{"compound": "LiF", "space_group": "#225", "method": "DFT-LDA", "K_0 [GPa]": 87, "observed": "bulk modulus = 67.1 GPa"}
{"compound": "CsCl-type IrAl", "system": "at a pressure of 10 GPa", "method": "PET-OMAD-S (machine-learned potential)", "K_0 [GPa]": 276}
{"compound": "TaWMoC2", "space_group": "R3m", "method": "PET-MAD-S 1.6 (machine-learned potential)", "K_0 [GPa]": 268}
{"compound": "rock-salt BaS", "method": "DFT (PBE)", "K_0 [GPa]": 42, "observed": "bulk modulus = 39.42 GPa (powder)"}